Within PBEsol, TaRh (Cmmm) is found to have a mean Fermi velocity of 4.343 10⁵ m/s.
Within HSE06, LuPo (P6_3/mmc) (remark: doubtful) is found to have a mean Fermi velocity of 5.020 10⁵ m/s.
the bismuth telluride BiTe (P6_3/mmc) was studied in LDA, where its mean Fermi velocity equals 4.865 10⁵ m/s.
Ti3Sn (Pm-3m) (-0.8% biaxial strain in the (001) plane) was studied in WC (remark: doubtful), where its mean Fermi velocity equals 1.848 10⁵ m/s.
Within MVS, CoPtGeSi (P4mm) (on the lattice of PtTiGeSi) is found to have a mean Fermi velocity of 2.266 10⁵ m/s and a largest spin moment on one atom of 1.108 μB.
Within HSE06, Cu2SnSb (P-6m2) (remark: doubtful) is found to have a mean Fermi velocity of 9.763 10⁵ m/s.
Within PBEsol, L12 AgCu3 (Pm-3m) (remark: doubtful) is found to have a mean Fermi velocity of 8.434 10⁵ m/s.
Within rev-vdW-DF2, the Cu-Sn-Bi compound CuSnBi (I4mm) (remark: doubtful) is found to have a mean Fermi velocity of 8.531 10⁵ m/s.
GaCuSeTe (R3m) was studied in LDA (remark: doubtful), where its mean Fermi velocity equals 4.159 10⁵ m/s.
Within LDA, the Ag-Cu-In compound AgCuIn2 (P-6m2) (remark: doubtful) is found to have a mean Fermi velocity of 9.781 10⁵ m/s.
Within PBEsol+SOC, TiPo (P6_3/mmc) is found to have a mean Fermi velocity of 1.212 10⁵ m/s.
the Ti-Rh compound TiRh (P4/mmm) (+1.5% uniaxial strain along [001]) was studied in LDA, where its mean Fermi velocity equals 3.636 10⁵ m/s, its energy relative to the unstrained cell equals 1.652 meV/atom and its uniaxial stress, positive in tension equals 2.341 GPa.
Within r²SCAN+rVV10, the Ni-Fe compound Ni3Fe (I4/mmm) (on the lattice of Ni3Al) is found to have a mean Fermi velocity of 2.811 10⁵ m/s, a spin polarisation near the Fermi level of -68.50 % and a largest spin moment on one atom of 3.136 μB. Experiment gives unstrained Ni3Fe (Pm-3m) an ordered moment of 2.97 μB (for Fe, neutron diffraction).
BaIr (Cmcm) was studied in SCAN (remark: doubtful), where its mean Fermi velocity equals 3.771 10⁵ m/s.
NbRu (P4/nmm) was studied in PBEsol (remark: doubtful), where its mean Fermi velocity equals 2.659 10⁵ m/s.
Mo2GaC (P-6m2) (+2.25% shear strain between [1-100] and [11-20]) was studied in LDA, where its mean Fermi velocity equals 3.602 10⁵ m/s.
Within PBEsol, the Au-Ga compound AuGa (P2_1/m) (remark: doubtful) is found to have a mean Fermi velocity of 9.125 10⁵ m/s.
the Cu-Pt compound CuPt (Pmma) was studied in r2SCAN (remark: doubtful), where its mean Fermi velocity equals 3.664 10⁵ m/s.
the Co-Ag-Cu compound CoAg2Cu (P4/mmm) (on the lattice of CoPt2Cu) was studied in LDA (remark: doubtful), where its mean Fermi velocity equals 2.805 10⁵ m/s.
Ti (P6/mmm) (+1% uniaxial strain along [0001]) was studied in TPSS, where its mean Fermi velocity equals 2.254 10⁵ m/s, its energy relative to the unstrained cell equals 0.896 meV/atom and its uniaxial stress, positive in tension equals 2.418 GPa.
the Ag-Cu compound AgCu (P4/mmm) (-1% uniaxial strain along [100]) was studied in MN12-SX (remark: doubtful), where its mean Fermi velocity equals 14.79 10⁵ m/s.
Within r2SCAN, ordered InAs0.5P0.5 (P4/mmm) (+0.75% shear strain between [001] and [110]) (remark: doubtful) is found to have a mean Fermi velocity of 6.342 10⁵ m/s.
Sb (R-3m) was studied in HSE06+D3(BJ) (remark: doubtful), where its mean Fermi velocity equals 7.001 10⁵ m/s.
Within r2SCAN, tetragonal CsO2 (+2.4% biaxial strain in the (001) plane) is found to have a mean Fermi velocity of 0.899 10⁵ m/s, an energy relative to the unstrained cell of 3.409 meV/atom and a mean in-plane stress, positive in tension of 1.169 GPa.
Within PBEsol, the gold copper phosphide Au2CuP (P4/mmm) (remark: doubtful) is found to have a mean Fermi velocity of 7.193 10⁵ m/s.
Within GW (G0W0 from PBE), the molybdenum zirconium nitride MoZrN2 (P-6m2) (remark: doubtful) is found to have a mean Fermi velocity of 2.218 10⁵ m/s.
PtCu3 (Pm-3m) (+1% biaxial strain in the (110) plane) was studied in TM (remark: doubtful), where its mean Fermi velocity equals 5.110 10⁵ m/s.
Within PBEsol, the Ni-Pd-Fe compound NiPd2Fe (P4/mmm) (remark: doubtful) is found to have a mean Fermi velocity of 2.812 10⁵ m/s.
Within WC, the silver selenide Ag2Se (P-3m1) (remark: doubtful) is found to have a mean Fermi velocity of 3.592 10⁵ m/s.
Within PBEsol, the Fe-Pt compound Fe3Pt (P4/mmm) (remark: doubtful) is found to have a mean Fermi velocity of 2.517 10⁵ m/s, a magnetocrystalline anisotropy (positive for an easy axis) of 0.151 meV/atom and a magnetocrystalline anisotropy per volume (positive for an easy axis) of 1.953 MJ/m³.
the Li-Zn-In compound LiZnIn2 (R-3m) was studied in PBEsol (remark: doubtful), where its mean Fermi velocity equals 8.930 10⁵ m/s.
B11 AgTi (P4/nmm) was studied in r2SCAN (remark: doubtful), where its mean Fermi velocity equals 4.241 10⁵ m/s.